DFT results

With optPBE-vdW, we obtain for strontium hafnium selenide (space group P-1) (remark: doubtful) a hole mass (harmonic mean over directions) of 0.419 m_e.

With vdW-DF, we obtain for Pb6Te7Zn (space group I4/mmm) (remark: doubtful: it includes the strain energy of another functional's geometry) a formation energy of -0.39 eV per atom.

Calculations on AlGaInN3 (space group P3m1) (uniaxial strain ∥ [0001]: -1%) with r²SCANh yield a theoretical smallest direct gap of 1.938 eV.

Calculations on Cd4Se5Sn (space group I4/mmm) (uniaxial strain ∥ [110]: +2%) with PBEsol (remark: without LO-TO splitting) yield a highest zone-center phonon frequency of 167 cm⁻¹.

Calculations on MoS2Se2W (space group P-6m2) with HSE06+D3(BJ) yield a lowest optical phonon at the zone centre (negative if imaginary) of 35.23 cm⁻¹.

Calculations on CInNSi (space group P3m1) with PBEsol+D3 yield a mean electron effective mass of 0.22 electron masses.

With HSE06, we obtain for AlCuRh2 (space group Fm-3m) a density of states within about 0.2 eV of the Fermi level of 0.470 states/eV per atom and a mean Fermi velocity of 7.175 10⁵ m/s.

Calculations on GaLa4PS2 (space group P2/m) with HSE06 yield a theoretical band gap of 0.00 eV.

With HSE06, we obtain for AlMnPtRh (space group F-43m) (with the lattice vectors of MnCoPtAl) a lowest optical phonon at the zone centre (negative if imaginary) of 176.6 cm⁻¹.

Calculations on Ca2STe (space group P4/mmm) with DD-RSH-CAM yield a theoretical band gap of 3.09 eV.

Calculations on La2CoGe (space group R3m) with PBEsol (remark: without LO-TO splitting) yield a highest zone-center phonon frequency of 241 cm⁻¹.

Calculations on rock-salt GaN (space group Fm-3m) (-2% uniaxial strain along [001]) with GFN1-xTB (tight binding) yield an energy relative to the unstrained cell of 2.602 meV/atom and a uniaxial stress, positive in tension of -3.910 GPa.

Calculations on yttrium orthotantalate (space group I-4m2) with RPA@r²SCAN yield a formation energy of -3.41 eV per atom. Experimentally, YTaO4 (M' monoclinic, P2/c) has a formation enthalpy of -2067 kJ/mol (powder, 298 K, oxide melt solution calorimetry with literature oxide enthalpies).

With r²SCAN, we obtain for Ba2STe (space group P4/mmm) a volume of 38.9 Å³ per atom.

Calculations on In2N4ScY (space group P4mm) with LDA (remark: doubtful) yield a hole mass (harmonic mean over directions) of 0.740 m_e.

Calculations on Au5Rh3Ti4 (space group C2/m) with HISS yield a volume of 15.6 Å³ per atom.